compound, space group, measured, method, result
Ti8MoIr, P4/m, -, DFT (r2SCAN), formation energy -0.24 eV per atom
monoclinic AgZnF4, "P21/c, #14", -, r²SCAN+rVV10, spin polarisation of a current along its best direction 0.0 %; largest altermagnetic splitting 0.00 eV; mean altermagnetic splitting 0.000 eV; lead of the best altermagnetic order over the best other -1.2 meV per magnetic atom
cubic Cs3ScF6, "Fm-3m, #225", -, DFT (PBE), net magnetic moment 0.00 μB per atom
cubic CdTi2Se4, "Fd-3m, #227", -, DFT (r2SCAN), density 5.23 g/cm³; energy above competing phases 49 meV/atom; cohesive energy 4.08 eV/atom; states at Fermi level 0.53 per eV per atom
rhombohedral AcFeTh2O6, "R-3m, #166", -, r²SCAN+U, net magnetic moment 0.00 μB per atom
rhombohedral NaYS2, "R-3m, #166", -, r²SCAN+rVV10, net magnetic moment 0.00 μB per atom
RbTaSe3, Cmc21, -, r²SCAN+rVV10, density 5.89 g/cm³; energy above competing phases -20 meV/atom; cohesive energy 4.59 eV/atom
Li2MoO4, C2/c, "Li2MoO4 (R-3): volume 13.49 Å³/atom (150 K, diffraction)", DFT (r2SCAN), volume 14.1 Å³ per atom
ThCoNi4, P-6m2, -, DFT (r2SCAN), formation energy -0.26 eV per atom
tetragonal FeCo2Ir2, "I4/mmm, #139", -, DFT (r2SCAN), volume 12.8 Å³ per atom
monoclinic NaLiOs2O6, "Pc, #7", -, DFT (r2SCAN), largest altermagnetic splitting 0.19 eV; mean altermagnetic splitting 0.040 eV; lead of the best altermagnetic order over the best other 50.2 meV per magnetic atom
tetragonal YCo2B2, "I4/mmm, #139", -, DFT (r2SCAN), density 6.45 g/cm³; cohesive energy 5.72 eV/atom; states at Fermi level 0.298 per eV per atom